TaGe2 (P6222): calculated and measured properties

Resistivity at 300 K. Calculations give 43.52 μΩ cm with the Boltzmann equation for a metal (on r2SCAN's electron-phonon coupling, with PBEsol's spin-orbit correction), 44.4 μΩ cm with r²SCAN, 40 μΩ cm with PBEsol + SOC and 41.83 μΩ cm with PBEsol. Measurements give 70.5 μΩ cm (298 K) and 35 μΩ cm (CrSi2 type, 298 K).

Superconducting temperature. Calculations give 3 K with r²SCAN, 1.8 K with isotropic Eliashberg theory in PBEsol, 1.6 K with PBEsol + SOC, by McMillan's formula, 1.6 K with PBEsol + SOC, by Allen and Dynes formula, 1.4 K with PBEsol + SOC, 1.8 K with anisotropic Eliashberg theory in PBEsol, 3.2 K with r2SCAN, by McMillan's formula, 3.3 K with r2SCAN, by Allen and Dynes formula, 3 K with isotropic Eliashberg theory in r2SCAN, 2.5 K with Eliashberg theory (on r2SCAN's linear response, with PBEsol's spin-orbit correction), by isotropic Eliashberg theory and 3 K with anisotropic Eliashberg theory in r2SCAN. In the lab it is 1.93 K (C40, bulk specimen).

Lattice thermal conductivity at 300 K. Calculations give 8.7 W/(m K) with r²SCAN. Measurements give 0.35 W/(cm K), or 35 W/(m K) (thermal conductivity, CrSi2 type, 298 K).

Density. Calculations give 11.42 g/cm³ with PBEsol, 11.01 g/cm³ with PBE, 11.36 g/cm³ with r2SCAN+rVV10, 11.26 g/cm³ with r²SCAN, 11.68 g/cm³ with LDA, 11.31 g/cm³ with HSE06, 11.21 g/cm³ with optB86b-vdW and 11.35 g/cm³ with r2SCANh. In the lab it is 11.28 g/cm³ (CrSi2 type, pycnometric).

Band gap. Calculations give 0.00 eV with vdW-DF3-opt1, 0.00 eV with SCAN, 0.00 eV with RPBE, 0.00 eV with WC, 0.00 eV with LDA, 0.00 eV with TPSS, 0.00 eV with HSEsol, 0.00 eV with PBE, 0.00 eV with TM, 0.00 eV with r2SCANh, 0.00 eV with r²SCAN, 0.00 eV with PBEsol, 0.00 eV with HSE06 and 0.00 eV with MS2. In the lab it is 0 eV (C40, a metal, no gap).

Lattice constant c. Calculations give 6.803 Å with PBE, 6.738 Å with PBEsol and 6.742 Å with r²SCAN. Experiment gives 6.75 Å (C40), 6.74 Å (hexagonal), 6.751 Å (CrSi2 type) and 6.73 Å (diffraction).

Lattice constant a. Calculations give 5.003 Å with PBE, 4.943 Å with PBEsol and 4.971 Å with r²SCAN. Measurements give 4.943 Å (CrSi2 type) and 4.95 Å (hexagonal).

Volume. Calculations give 15.74 Å³/atom with TM, 16.03 Å³/atom with r²SCAN, 15.81 Å³/atom with PBEsol, 16.21 Å³/atom with r2SCAN-L, 15.96 Å³/atom with HSE06, 16.58 Å³/atom with PW91, 16.63 Å³/atom with rev-vdW-DF2, 15.53 Å³/atom with LDA, 15.8 Å³/atom with SCAN, 15.8 Å³/atom with PET-OMAD-S (machine-learned potential), 15.6 Å³/atom with HSEsol, 16.4 Å³/atom with PBE, 16.46 Å³/atom with PET-OMat-S (machine-learned potential) and 16.42 Å³/atom with SevenNet-0 (machine-learned potential). In the lab it is 15.79 Å³/atom (diffraction).